First-principles data

Task: estimate the DFT (PBEsol) result for Co4NiSi10 in I4/m (-1.5% biaxial strain in the (001) plane).
Answer: volume 12.4 Å³ per atom

Q: What does r2SCAN meta-GGA give for Hf2TiGeO8 in Cm (+1% biaxial strain in the (001) plane)?
A: The volume is 13.1 Å³ per atom.

Task: estimate the r²SCAN+rVV10 result for gray selenium (Se) (-0.5% biaxial strain in the (0001) plane).
Answer: volume 26.6 Å³ per atom
Experiment gives unstrained Se (P3221) a volume of 27.10 Å³/atom (diffraction).

Task: estimate the DFT (PBE) result for HfMo5N6 in C2/m.
Answer: volume 10.5 Å³ per atom

Task: estimate the SevenNet-l3i5 (machine-learned potential) result for Pd2GeSi in C222 (remark: doubtful: it relaxed to a cell whose proportions differ from the given one's by over 8%).
Answer: volume 15.7 Å³ per atom

Task: estimate the DFT-LDA result for Sr3Fe2O5Br2 in I4/mmm.
Answer: volume 15.3 Å³ per atom
When Sr3Fe2O5Br2 (I4/mmm) is measured, the volume is 16.56 Å³/atom (diffraction).

Q: What does DFT (PBEsol) give for chalcopyrite CuGaSe2?
A: The volume is 21.7 Å³ per atom.
Experimentally, it has a volume of 21.76 Å³/atom (293 K, diffraction).

Task: estimate the DFT (PBE) result for calcite-type ScBO3 in R-3c (+3.6% biaxial strain in the (0001) plane).
Answer: volume 10.6 Å³ per atom
As measured, unstrained ScBO3 (R-3c) has a volume of 9.93 Å³/atom (diffraction).

Q: What does DFT (PBE) give for Al2GeSiO7 in Cm?
A: The volume is 10.7 Å³ per atom.

Q: What does MACE-MPA-0 (machine-learned potential) give for Sc2NbO5 in Cmc21?
A: The volume is 13.4 Å³ per atom.

Q: What does MACE-MPA-0 (machine-learned potential) give for Sr3Zr2RuO9 in P4/mmm?
A: The volume is 14.1 Å³ per atom.

Q: What does DFT (PBE) give for PtCoGeSi in Pmc2_1?
A: The volume is 14.3 Å³ per atom.